orthorhombic TiW₂NbC₄ in Pmm2 was studied in MACE-MPA-0 (machine-learned potential), where its atomic volume equals 10.7 A^3/atom. Hf2Ti3Mo3N8 in Pm (at 15 GPa) was studied in DFT-PBE, where its D(E) averaged from about 0.4 eV below to about 0.4 eV above EF equals 0.374 states/eV per atom. Within GW (G0W0 from PBE), tetragonal BaCaTi₂O₆ in P4/mmm (+1% [110] uniaxial strain) is found to have a calculated energy band gap of 3.17 eV. Within DFT-PBE, B2 MnZn ((001) plane strained biaxially by -3.6%, remaining dimensions unchanged) is found to have a D(E) averaged from about 0.4 eV below to about 0.4 eV above EF of 0.633 states/eV per atom, a largest local spin magnetic moment μ_spin of 3.185 μ_B and a mean in-plane stress σ∥ (positive = tensile) of -8.559 GPa. Measurements on unstrained Mn0.50Zn0.50 (alloy, β1, CsCl type, Pm-3m) find an ordered moment of 3.4 μB (for Mn, canted, total Mn moment, neutron diffraction). Within WC, B2 AuZn is found to have a C44 of 54.98 GPa and a Poisson's ratio from the Hill-averaged bulk and shear moduli of 0.417. As measured, it has a C44 of 54.52 GPa (single crystal, ultrasonic pulse echo). An isolated sheet of Cr₂I₂ClBr₃ (+1% equibiaxial in-plane strain) was studied in SCAN (remark: doubtful), where its ionisation energy equals 6.84 eV. Within r²SCAN+rVV10, α-PbO in P4/nmm is found to have a calculated energy band gap of 1.47 eV. In experiments on it, the band gap is 1.96 eV (α, direct). tetragonal HfCoGa₅ in P4/mmm (ε_biax = -0.5% in the (001) plane) was studied in MACE-MPA-0 (machine-learned potential), where its ΔE vs. the undeformed cell equals 0.450 meV/atom and its mean in-plane stress σ∥ (positive = tensile) equals -0.909 GPa. orthorhombic Na₂SiO₃ in Cmc2₁ was studied in DFT-PBE, where its calculated energy band gap equals 4.02 eV. Fe2RhPt3Ni2 in Cmmm was studied in WC, where its total magnetic moment per atom equals 1.17 Bohr magnetons per atom. Within PBEsol+SOC, tetragonal PbGe₃ in P4̄m2 is found to have an E_form of 0.20 eV per atom. Within DFT (LDA), orthorhombic GeSiO₄ in C222₁ (ε_biax = +0.5% in the (010) plane) is found to have a calculated Eg (direct) of 4.245 eV. cubic perovskite CsCaF3 in Pm-3m was studied in DFT-r2SCAN (remark: without LO-TO splitting), where its maximum zone-center phonon frequency (no LO-TO splitting) equals 385 cm⁻¹. cubic perovskite LaAlO₃ (+1.5% [110] uniaxial strain) was studied in GW (G0W0 from PBE), where its calculated Eg (direct) equals 4.750 eV. In experiments on unstrained LaAlO3 (perovskite, R-3c), the band gap is 5.6 eV. Within DFT-r2SCAN, rhombohedral Ni₂Bi₂S₃Se₃ in R3 is found to have a D(E) averaged from about 0.2 eV below to about 0.2 eV above EF of 0.647 states/eV per atom. face-centered cubic Mg was studied in DFT-PBEsol, where its D(E) averaged from about 0.2 eV below to about 0.2 eV above EF equals 0.464 states/eV per atom, its mean Fermi velocity ⟨vF⟩ equals 11.45 10⁵ m/s, its Voigt–Reuss–Hill shear modulus equals 15.86 GPa, its Young's modulus E in the Hill approximation equals 41.65 GPa, its C11 equals 47.44 GPa and its C12 equals 31.99 GPa. Measurements on Mg (hcp, P63/mmc) find a shear modulus of 17.3 GPa (polycrystal) and a Young's modulus of 45 GPa (298 K). GeH2 in P43212 (+1.12% shear strain between [100] and [001]) was studied in vdW-DF-C09, where its calculated Eg (direct) equals 1.443 eV. monoclinic TaNbW₂As₈ in Cm (ε_biax = -2% in the (100) plane) was studied in DFT-PBEsol, where its atomic volume equals 16.7 A^3/atom. Within DFT-PBEsol, hexagonal Na₆SbBi in P6̄m2 (-1% [0001] uniaxial strain) (remark: without LO-TO splitting) is found to have a maximum zone-center phonon frequency (no LO-TO splitting) of 204 cm⁻¹. Within DFT-PBEsol, orthorhombic In₂AlN₃ in Cmc2₁ is found to have an atomic volume of 13.6 A^3/atom. Within PET-OMAD-S (machine-learned potential), rhombohedral HgZnSSe in R3m is found to have a Voigt–Reuss–Hill shear modulus of 20.71 GPa, a Young's modulus E in the Hill approximation of 55.58 GPa, a C11 of 85.51 GPa, a C12 of 39.89 GPa, a C13 of 41.96 GPa and a C33 of 113.3 GPa. Within PW91, wurtzite CdSe in P63mc (+0.8% biaxial strain in the (0001) plane) is found to have a ΔE vs. the undeformed cell of 0.905 meV/atom and a mean in-plane stress σ∥ (positive = tensile) of 0.603 GPa. cubic MgMn₄O₈ in F4̄3m was studied in revPBE, where its D(E) averaged from about 0.4 eV below to about 0.4 eV above EF equals 0.383 states/eV per atom, its spin polarization P close to the Fermi level equals -79.12 % and its largest local spin magnetic moment μ_spin equals 2.150 μ_B. monoclinic InAuSb₂ in C2/m was studied in MACE-MPA-0 (machine-learned potential), where its lowest zone-centre optic mode frequency (negative when imaginary) equals 29.45 cm⁻¹.